formula  space group  case  theory  remark  result  expt.
V2CoNi3  P4/mmm  -  LDA+SOC  -  density of states N(E) averaged over approximately EF ± 0.2 eV 1.166 states/eV per atom; highest spin magnetic moment among all atomic sites 1.512 Bohr magnetons; maximum absolute m_orb over all atomic sites 0.076 Bohr magnetons  -
Cu4GaY5  P4/mmm, No. 123  uniaxially strained by +1.2% along [001]  DFT (r2SCAN)  -  density of states N(E) averaged over approximately EF ± 0.2 eV 0.585 states/eV per atom; applied uniaxial stress (σ > 0 for tension) 1.233 GPa  -
TlSe-type InGaSe2  I4/mcm  +0.8% uniaxial strain along [110]  DFT (r2SCAN)  -  lattice constant a 8.141 Å; unit-cell parameter c 6.323 Å; D_calc 5.429 g/cm3; mean NN distance 2.615 Å; shortest In–neighbor distance in the first coordination shell 3.162 Å; first-shell In bond distance (max.) 3.450 Å  unstrained InGaSe2 (I4/mcm): a = 8.051, c = 6.317 Å (X-ray diffraction)
Nb6TaZr  Amm2, No. 38  -  DFT (PBEsol)  without LO-TO splitting  highest optical phonon frequency at Γ 215 cm⁻¹  -
SSeTl  P2_1/c, No. 14  under 3 GPa pressure  PBEsol+D3  -  calculated lowest direct bandgap 0.648 eV  -
BeCd6Se5Te2  R3m, No. 160  -  PET-MAD-S 1.6 (machine-learned potential)  -  atomic volume 28.8 Å³ per atom  -
Ag2BaSe2SiTe2  Fmm2, No. 42  +3% strain along the [001] axis, no transverse cell relaxation  DFT (PBEsol)  -  strain-induced change in total energy 2.644 meV/atom; applied uniaxial stress (σ > 0 for tension) 1.031 GPa  -
NbTi2S2Se4  P3m1  -  DFT-LDA  -  calculated band gap 0.00 eV  -
HfNi7  P-6m2, No. 187  -  LDA (VWN)  -  total magnetic moment per atom 0.08 μ_B/atom  -
1T-SSeTi  -  -  rev-vdW-DF2  -  atomic volume 20.2 Å³ per atom  -
Nb3Pd2  I4/mmm, No. 139  -  rMS-RPBEl  -  formation energy -0.30 eV per atom  -
AlGaIn2Sb4  Amm2, No. 38  +1% equibiaxial strain in (001)  vdW-DF-C09  -  strain-induced change in total energy 1.347 meV/atom; average in-plane stress (tensile positive) 0.636 GPa  -
CuPt5Si  P4/mmm, No. 123  -  DFT (PBEsol)  -  lowest Γ-point phonon frequency excluding acoustic modes (imaginary reported as negative) 59.18 cm⁻¹  -
Sr2ScAuO6  Fm-3m  -  hybrid DFT (HSE06)  doubtful: the result may have an error that comes from the set-up or the analysis  electron effective mass m* 0.50 m_0  -
AgAuNiSn  P3m1  at 10 GPa  AM05  -  density of states N(E) averaged over approximately EF ± 0.2 eV 0.378 states/eV per atom  -
Ca2Se2Te  I4/mmm, No. 139  in the unit cell of Ba2TeSe2  hybrid DFT (HSE06)  -  calculated lowest direct bandgap 1.597 eV; median energy of optical excitations 4.633 eV  -